Tm2OS2 (space group P2_1/c); r2SCAN; bulk modulus K 104 GPa
Ti5Ru6Zn (space group Immm); r2SCAN; bulk modulus K 226 GPa
Cs3Re2SF10 (space group I4/mmm); r2SCAN; bulk modulus K 18 GPa
Zr3Fe8Sn (space group R3m); r2SCAN; bulk modulus K 145 GPa
Sc6AsP2Se3 (space group C2/m); r2SCAN; bulk modulus K 92 GPa
Y3IrPd2Al3 (space group P-62m); r2SCAN; bulk modulus K 106 GPa
ScTiCu4 (space group P4/mmm); r2SCAN; bulk modulus K 131 GPa
Ba2Ga7Ge (space group P-4m2); r2SCAN; bulk modulus K 54 GPa
Sc3RuGaAl2Ge2 (space group Amm2); r2SCAN; bulk modulus K 111 GPa
Li4BeN2 (space group R-3m); r2SCAN; bulk modulus K 73 GPa
Cr2AsP (space group Pmmn); r2SCAN; bulk modulus K 106 GPa
Ni15PtAl4 (space group P4/mmm); r2SCAN; bulk modulus K 205 GPa
CaSc2Se4 (space group Cmcm); r2SCAN; bulk modulus K 65 GPa
palladium monoselenide (space group P4_2/m); r2SCAN; bulk modulus K 103 GPa
C12H14Cl2N2OS (space group P-1); r2SCAN+rVV10; bulk modulus K 11 GPa
C7H8ClNO6 (space group P-1); r2SCAN+rVV10; bulk modulus K 17 GPa
La3Mn2N5 (space group Immm); r2SCAN; bulk modulus K 148 GPa
indium manganite (space group P-1); r2SCAN+U; bulk modulus K 164 GPa
ScTaP2 (space group R3m); r2SCAN; bulk modulus K 147 GPa
YMgRh (space group Pnma); r2SCAN; bulk modulus K 86 GPa
Cu2NiF6 (space group C2/m); r2SCAN+U; bulk modulus K 95 GPa
Ca2SeS (space group R-3m); r2SCAN; bulk modulus K 56 GPa
eta-carbide W3Mn3C; r2SCAN; bulk modulus K 206 GPa
Zr2Ni6Cu (space group C2/m); r2SCAN; bulk modulus K 190 GPa
BaSbF7 (space group P-1); r2SCAN; bulk modulus K 31 GPa
Sc3PSe2 (space group Immm); r2SCAN; bulk modulus K 90 GPa
Ho6MnTe2 (space group P-62m); r2SCAN+rVV10; bulk modulus K 61 GPa
Y2NiZn2 (space group C2/m); r2SCAN; bulk modulus K 74 GPa
Cu2MnSiTe4 (space group I-42m); r2SCAN+rVV10; bulk modulus K 56 GPa
HgF2 (space group Fm-3m); r2SCAN; bulk modulus K 105 GPa [lab value: bulk modulus 94.4 GPa (powder, high-pressure X-ray diffraction)]
Ba3Bi2O6 (space group P-1); r2SCAN; bulk modulus K 38 GPa
AgCrTeF2 (space group P4/mmm); r2SCAN; bulk modulus K 73 GPa